Calculated properties

r2SCAN meta-GGA gives chromium disulfide (CrS$_{2}$) in P-3m1 a net magnetic moment μ of 0.7 μB/atom. GLLB-SC predicts that Cd$_{6}$TiO$_{8}$ in Fm-3m (under an applied pressure of 4 GPa) has a calculated E$_{g}$ (direct) of 1.546 eV. DFT-LDA predicts that MgAuF5 in P-1 has a calculated E$_{gap}$ of 2.1 eV. DFT-LDA gives MnIrO$_{4}$ in P2$_{1}$ (at the lattice parameters of MnCoO$_{4}$) a net magnetic moment μ of 0.4 μB/atom. PET-OMat-S (machine-learned potential) predicts that MoMnAs in P4/nmm (-1.5% [100] uniaxial strain) has a volume of 16 Å3/atom. DFT (PBEsol) predicts that Ru$_{4}$CoAu$_{4}$ in I4/mmm (-3.6% biaxial (100) strain at constant perpendicular cell length) has a nearest-neighbor distance averaged over all atoms of 2.587 Å, a shortest bond length from Co to its first coordination sphere of 2.644 Å and a longest Co bond length in the first coordination shell of 2.914 Å. HSE06 hybrid DFT gives Fe$_{2}$Pt$_{7}$ in Fmmm a volume of 15 Å3/atom. PET-OMat-S (machine-learned potential) gives Ti$_{8}$Ir in I4/mmm a lowest ω$_{opt}$(Γ) (< 0 if imaginary) of -95.66 cm-1. DFT (PBEsol) predicts that Ru2Rh3Ag3 in Pmm2 has a volume of 15 Å3/atom. r²SCAN+rVV10 predicts that C$_{8}$H$_{12}$P$_{4}$ in P-1 has a volume of 12 Å3/atom. mBEEF predicts that Mo$_{3}$Al$_{2}$ in P4/mbm has an average DOS within approximately ±0.2 eV of the Fermi level of 0.745 states/eV per atom. PET-OMAD-S (machine-learned potential) gives Sc$_{5}$SiTe$_{4}$ in I4/m (+4.5% biaxial (001) strain at constant perpendicular cell length) a strain-induced change in total energy of 44.30 meV atom⁻¹ and an average in-plane normal stress (+ tensile, − compressive) of 5.746 GPa. PBEsol+DMFT gives MnNiV$_{2}$O$_{7}$ in C2 (-1.5% [001] uniaxial strain) (remark: not the ground state) a calculated E$_{gap}$ of 2.2 eV. rev-vdW-DF2 gives AuCu3-type YPt$_{3}$ a lowest ω$_{opt}$(Γ) (< 0 if imaginary) of 119.6 cm-1. DFT (PBEsol) predicts that Ba$_{2}$PtPdSn$_{4}$ in Amm2 has a volume of 27 Å3/atom. HSE06+D3 gives krypton (Kr) in Im-3m a volume of 58 Å3/atom. r2SCAN meta-GGA predicts that ZrPd$_{2}$PtSi$_{4}$ in Pm (at the lattice parameters of ZrPd$_{2}$NiSi$_{4}$) has a nearest-neighbor distance averaged over all atoms of 2.442 Å and a mean distance d$_{avg}$ of the 6 nearest atoms from the Pt site of 2.448 Å. r2SCAN meta-GGA predicts that Y2Pd2O5 in P42/m (remark: without LO-TO splitting) has a top zone-centre optical mode of 619 cm-1. r²SCANh predicts that ZnGaAsS in R3m (-1.6% (0001) biaxial strain) has a calculated E$_{gap}$ of 1.9 eV. r²SCAN+D3(BJ) predicts that GeGaSbSe in P3m1 has a CBM effective mass of 0.17 m_e. SevenNet-l3i5 (machine-learned potential) predicts that FeTe in I4/m has an elastic stiffness c11 of 84.16 GPa, an elastic stiffness c12 of 48.38 GPa, an elastic stiffness c13 of 30.45 GPa, an elastic stiffness c33 of 107.8 GPa and an elastic stiffness c44 of 38.38 GPa. optB88-vdW predicts that Sr$_{2}$GeS$_{3}$ in C2/c (remark: doubtful: it includes the strain energy of another functional's geometry) has a formation energy from the elements of -1.7 eV per atom. MS2 predicts that ordered Cd$_{0.6}$Hg$_{0.4}$S$_{0.6}$Te$_{0.4}$ in I-4m2 (remark: doubtful: the gap is so narrow that the bands may be crossed or inverted) has a calculated E$_{g}$ (direct) of 0.104 eV. TM predicts that BaAu2Al2 in P4/nmm (at 0.5 GPa) has a calculated E$_{gap}$ of 0.0 eV. r2SCAN meta-GGA predicts that Fe$_{5}$MnNi$_{6}$ in Immm (remark: doubtful: it includes the strain energy of another functional's geometry) has a formation energy from the elements of -0.1 eV per atom. PET-OMat-S (machine-learned potential) gives Rb$_{2}$TlBr$_{3}$ in Immm a Voigt–Reuss–Hill shear modulus of 6.36 GPa, a Young's modulus E in the Hill approximation of 16.38 GPa, a polycrystalline Poisson's ratio ν (Hill average) of 0.288, a longitudinal sound velocity v$_{l}$ (polycrystalline) of 2.287 km/s, a speed of sound (shear waves, polycrystal) of 1.248 km/s and a Θ$_{D}$ (elastic) of 119.5 K. DFT (PBEsol) predicts that CaAgCl6 in R-3m has a formation energy from the elements of -1.0 eV per atom. WC predicts that Ti$_{3}$Sn in Pm-3m (-2.4% (110) biaxial strain) has an average DOS within approximately ±0.2 eV of the Fermi level of 1.472 states/eV per atom. Experimentally, C22H17N (C2) at ambient pressure has a volume of 9.67 Å³/atom (133 K, diffraction). r²SCAN+D3(BJ) gives C22H17N in C2 (at 1 GPa) a volume of 9 Å3/atom. r2SCAN meta-GGA predicts that Al5Te6 in C2/m (remark: without LO-TO splitting) has a top zone-centre optical mode of 297 cm-1. r2SCAN meta-GGA gives Cr$_{8}$Co$_{6}$PdPt in P2/m (at the lattice parameters of Ti$_{8}$Co$_{6}$PdPt) a nearest-neighbor distance averaged over all atoms of 2.527 Å and a mean distance d$_{avg}$ of the 14 nearest atoms from the Cr site of 2.807 Å. HSEsol predicts that Ba2IrPtS6 in Fm-3m (remark: doubtful) has an average DOS within approximately ±0.2 eV of the Fermi level of 0.845 states/eV per atom.